PtPdSi2 (No. 31) by PET-OMAD-S (machine-learned potential) -> bulk modulus 173 GPa
RuNbO4 (No. 65) by r²SCAN -> mean atomic volume 11.2 Å³ per atom
Ir3Rh (No. 139) by SevenNet-l3i5 (machine-learned potential) -> formation energy per atom -0.03 eV per atom
TiVO4 (No. 119) by GGA-PBE -> magnetic moment 0.17 μB/atom
MgZnGe2O6 (No. 146), neutral magnesium-on-germanium antisite (MgGe) (site 2 of 2), 40-atom cell, from the pure elements by PBEsol+D3(BJ) (remark: doubtful: it includes the strain energy of another functional's geometry) -> energy of formation 2.09 eV
Pb2ZrSnO6 (No. 25) by GGA-PBE -> mean atomic volume 14.6 Å³ per atom
L10 PdZn(101) surface, 17.7 Å film by GGA-PBE -> calculated E_gap 0.00 eV
Fe3Ga, (110)-oriented film, about 8 Å thick by GGA-PBEsol -> lattice parameter a 4.029 Å, b-axis lattice constant 5.698 Å, average distance from each atom to its closest neighbor 2.430 Å, thickness between the outermost atoms 6.634 Å
cubic La2O3 (Ia-3) by GGA-PBEsol (remark: doubtful: it includes the strain energy of another functional's geometry) -> formation energy per atom -3.48 eV per atom; vs experiment: La2O3 (A-type, P-3m1): formation enthalpy -1793.7 kJ/mol (298 K)
HfO2, (100)-oriented film, about 9 Å thick, with Ti for the outermost Hf by GGA-PBEsol -> average distance from each atom to its closest neighbor 1.972 Å, thickness between the outermost atoms 7.069 Å, first-neighbor distance from a substitutional site to the film's host atoms 1.863 Å
Co2Cu3 (Immm), (001) surface, 6.3 Å film by GGA-PBEsol -> work function Φ 4.47 eV
V2CN(110) surface (No. 123), 6.2 Å film by GGA-PBE -> work function Φ 3.97 eV
CuPt-ordered In2AsSb, tellurium substituting for antimony (TeSb), 1 in 7 by GGA-PBEsol -> lattice parameter a 4.482 Å, length of lattice vector c 21.89 Å, mean dopant–neighbour distance over the 4 closest atoms 2.901 Å, relative change in volume per atom 1.039 %
Sc3InN4 (No. 12) by GGA-PBE -> calculated E_gap 1.01 eV
Al2AsBi(11-20) surface (No. 160), 4.3 Å film by GGA-PBE -> CBM depth below vacuum 3.52 eV
Cu2Se3S (No. 6) by GGA-PBE -> mean S NN distance 2.225 Å, mean Se NN distance 2.315 Å
KVSe2(001) surface (No. 15), 10.4 Å film by optB88-vdW -> work function Φ 4.15 eV
MgLa2TiO6(010) surface (No. 14), 11.1 Å film by BLYP -> CBM depth below vacuum 2.69 eV
InScZnO4 (R3m), neutral Zn vacancy, 28-atom cell by GGA-PBEsol -> largest atomic spin magnetic moment 0.304 μB
Sn3STe2 (P-3m1), neutral Te-on-S antisite, 24-atom cell, from the pure elements by PET-OMat-S (machine-learned potential) -> energy of formation 0.38 eV
Cs2SiP2 (Ibam) by MACE-MPA-0 (machine-learned potential) -> formation energy per atom -0.50 eV per atom
ceria (CeO2) (No. 225) by GGA-PBE -> mean atomic volume 13.6 Å³ per atom; vs experiment: volume 13.18 Å³/atom (298 K, diffraction)
Cd3SeS2(110) surface (No. 36), 12.6 Å film by HSE06@PBE -> CBM depth below vacuum 4.24 eV
Si5C4Ge (No. 8), neutral silicon-site vacancy (VSi) (site 5 of 5), 30-atom cell by r²SCAN -> density of states within about 0.4 eV of the Fermi energy 0.005 states/eV per atom